Calculated properties

Within GW (G0W0@PBE), hexagonal NaSnN (sodium tin nitride) (space group P6_3mc) is found to have a calculated smallest direct gap of 1.867 eV.

Within PET-OMat-S (machine-learned potential), rhombohedral SnGeSeTe (space group R3m) is found to have an average volume per atom of 28.5 Å³ per atom.

CsCl-type MgPd (+3% [001] uniaxial strain, lateral dimensions fixed) was studied in DFT (r2SCAN) (remark: without LO-TO splitting), where its highest optical phonon frequency at Γ equals 233 cm-1.

tetragonal Ag-Al compound Ag3Al5 (space group P4/mmm) (under biaxial strain of +2% in the (001) plane) was studied in DFT (r2SCAN), where its DOS within ~0.2 eV of EF equals 0.328 states/eV per atom, its ΔE vs. the undeformed cell equals 7.945 meV atom⁻¹ and its average in-plane stress (σxx + σyy)/2 (tensile > 0) equals 3.491 GPa.

Within PET-MAD-S 1.6 (machine-learned potential), orthorhombic ThTiB4 (thorium titanium boride) (space group Cmmm) is found to have a formation energy of -0.77 eV atom⁻¹.

orthorhombic zinc silicon nitride (under biaxial strain of +0.8% in the (010) plane) was studied in DFT (r2SCAN), where its lattice parameter a equals 5.279 Å, its lattice parameter b equals 6.223 Å, its c equals 5.065 Å, its mass density equals 4.849 g/cm³, its avg. NN distance rNN equals 1.816 Å and its minimum distance from Si to its nearest neighbors equals 1.738 Å. In experiments on ZnSiN2 (Pna21), a = 5.246, b = 6.28, c = 5.022 Å (powder XRD, on the paper's own axes).

Within DFT (PBE), defect chalcopyrite cadmium indium telluride (+1.6% [001] uniaxial strain, lateral dimensions fixed) is found to have an effective mass of electrons of 0.09 m_0. Experimentally, unstrained CdIn2Te4 (I-4) has an electron mass of 0.15 m_e (approximate, thermoelectric power).

alpha-quartz SiO2 (space group P3221) (+0.5% biaxial strain in the (0001) plane) was studied in DFT (PBE) (remark: doubtful), where its hole conductivity effective mass (directional harmonic mean) equals 3.342 m_0.